DFT results

[PET-OMat-S (machine-learned potential)] SnSi5Ge6 [Pmm2, orthorhombic]: average volume per atom = 23.1 Å^3/atom
[PBE+D3(BJ)] indium monotelluride-II: mean density of states in a window of roughly ±0.2 eV centred on E_F = 0.470 states/eV per atom, avg. Fermi velocity v_F = 9.806 10⁵ m/s
[HSE06@PBE] vacancy-ordered double perovskite cesium hexachlorostannate, pressurized to 2 GPa: calculated band gap = 3.85 eV [lab value: Cs2SnCl6 (Fm-3m) at ambient pressure: optical gap = 4.53 eV (powder, diffuse reflectance)]
[AM05] Nb2CAl MAX phase [P63/mmc, hexagonal]: mean density of states in a window of roughly ±0.2 eV centred on E_F = 0.395 states/eV per atom
[GGA-PBEsol] Nb3Al3N8 [Pm, monoclinic] (remark: doubtful): electron effective mass = 1.54 m_0
[vdW-DF-cx] GeSi3 [Cm], +2% uniaxial strain along [001]: calculated direct band gap = 0.360 eV
[r²SCAN+D3(BJ)] Sn2S3Se [P-3m1], on the lattice of Mo2S3Se: mean density of states in a window of roughly ±0.4 eV centred on E_F = 0.340 states/eV per atom
[GGA-PBEsol] ScIn3O6 [R3, rhombohedral], (0001) in-plane biaxial strain of -0.75%: calculated direct band gap = 2.272 eV
[GGA-PBE] CuPt-ordered GaInAs2, (0001) in-plane biaxial strain of +1%: strain energy = 1.882 meV/atom, direction-averaged in-plane stress σ_ip (positive for tension) = 1.112 GPa
[GGA-PBE] CoCuSi4 [R-3m], at 8 GPa: mean density of states in a window of roughly ±0.2 eV centred on E_F = 0.260 states/eV per atom
[r²SCAN+D3(BJ)] Ga2In3P5 [R3m, rhombohedral]: electron effective mass = 0.11 m_0
[HSE] HgSnSe2 [P-6m2, hexagonal]: calculated band gap = 0.00 eV
[GGA-PBEsol] V2TiTaO8 [Cm, monoclinic], (001) in-plane biaxial strain of -1%: lattice parameter a = 12.20 Å, lattice parameter b = 3.751 Å, c = 6.499 Å, density ρ = 5.364 g/cc, average nearest-neighbor distance ⟨d_NN⟩ = 1.858 Å, smallest first-neighbour distance of oxygen = 1.731 Å
[GGA-PBE] SnGeSeTe [R3m], +3.38% shear strain between [0001] and [1-100] (remark: doubtful: the gap is so narrow that the bands may be inverted): hole effective mass (harmonic mean over directions) = 0.116 m_0
[LAK] Sb2Ge3O9, ultrathin sheet, +1.5% in-plane uniaxial strain perpendicular to the shortest lattice vector (remark: doubtful): electron effective mass = 6.18 m_0
[GGA-PBEsol] lithium gallium telluride [R3m, rhombohedral]: density ρ = 4.731 g/cc, average nearest-neighbor distance ⟨d_NN⟩ = 2.589 Å, lattice parameter a = 4.340 Å, c = 21.42 Å, average of the 4 shortest interatomic distances from the Ga site = 2.692 Å